DFT results

| compound | space group | functional | result | experimental value |
|---|---|---|---|---|
| Sb2AsS2 | C2/m | HSE06+D3 | calculated Eg^dir 0.58 eV; theoretical density 5.65 g/cm3; formation energy with respect to competing phases -11 meV per atom | density = 5.21 g/cm³ (paakkonenite) |
| clinohedrite (CaZnSiO₄·H₂O) | - | hybrid DFT (HSE06) | calculated Eg^dir 5.61 eV | - |
| MgCd3Se4 | I-42m | DFT (r2SCAN) | calculated Eg^dir 1.58 eV | - |
| Ga₂AlAsTe₃ | Cm, No. 8 | hybrid DFT (HSE06) | calculated Eg^dir 0.77 eV; theoretical density 5.12 g/cm3; formation energy with respect to competing phases 33 meV per atom | - |
| half-Heusler ZrPtSn | - | hybrid DFT (HSE06) | calculated Eg^dir 2.15 eV | - |
| BaMn₂P₂ (barium manganese phosphide) | I4/mmm, No. 139 | hybrid DFT (HSE06) | calculated Eg^dir 1.22 eV | - |
| LiRa₃Zr₅Ta₃O₂₁ | Cmc2₁, No. 36 | DFT (r2SCAN) | calculated Eg^dir 3.66 eV | - |
| zinc-blende beryllium polonide | F4̄3m, No. 216 | hybrid DFT (HSE06) | calculated Eg^dir 2.53 eV; calculated Eg (with SOC) 1.37 eV | - |
| Tl₆WO₁₂ (thallium tungsten oxide) | R3̄, No. 148 | hybrid DFT (HSE06) | calculated Eg^dir 1.47 eV; theoretical density 10.40 g/cm3; formation energy with respect to competing phases 8 meV per atom | - |
| Cs2SnO2 | P-1 | hybrid DFT (HSE06) | calculated Eg^dir 2.30 eV | - |
| Ca₉Sn₃O₂ (calcium tin oxide) | P3̄m1, No. 164 | hybrid DFT (HSE06) | calculated Eg^dir 0.63 eV | - |
| hexagonal lithium peroxide | P6₃/mmc, No. 194 | DFT (r2SCAN) | calculated Eg^dir 2.84 eV | optical gap = 3.0 eV (powder, 295 K, UV/Vis diffuse reflectance) |
| orthorhombic bismuth metasilicate | Cmc2₁, No. 36 | hybrid DFT (HSE06) | calculated Eg^dir 4.06 eV; theoretical density 7.74 g/cm3; formation energy with respect to competing phases 22 meV per atom | - |
| Mg₂CdTe₃ (magnesium cadmium telluride) | Cc, No. 9 | r2SCAN+rVV10 | calculated Eg^dir 2.40 eV | - |
| hexagonal antiperovskite Ba₃BiN | - | hybrid DFT (HSE06) | calculated Eg^dir 1.45 eV | - |
| CdSnTeO₆ | P312, No. 149 | HSEsol | calculated Eg^dir 3.86 eV; calculated Eg (with SOC) 3.35 eV; theoretical density 6.67 g/cm3; formation energy with respect to competing phases 30 meV per atom | - |
| Ga2GeTe | I-42d | HSE06+D3 | calculated Eg^dir 1.27 eV; theoretical density 5.51 g/cm3; formation energy with respect to competing phases -8 meV per atom | - |
| Sr3ZnTa2O9 | P-3m1 | hybrid DFT (HSE06) | calculated Eg^dir 5.29 eV | - |
| ordered Mg₀.₅Zn₀.₅S | P4̄m2, No. 115 | hybrid DFT (HSE06) | calculated Eg^dir 3.86 eV | - |
| LuGaO₃ (lutetium gallium oxide) | P6₃cm, No. 185 | hybrid DFT (HSE06) | calculated Eg^dir 4.60 eV | - |
| beta-GaO(OH) | Pmn21 | hybrid DFT (HSE06) | calculated Eg^dir 5.30 eV | GaO(OH) (Pnma): band gap = 4.9 eV (nanostructure, UV-vis absorption) |
| Bi₃AsTe₆ | R3m, No. 160 | hybrid DFT (HSE06) | calculated Eg^dir 0.80 eV | - |
| RbTl(SO₄)₂ | R32, No. 155 | hybrid DFT (HSE06) | calculated Eg^dir 3.95 eV | - |
| Zr3SiO8 | I-42m | r2SCANh | calculated Eg^dir 5.63 eV; calculated Eg (with SOC) 5.45 eV; theoretical density 5.58 g/cm3; formation energy with respect to competing phases 48 meV per atom | - |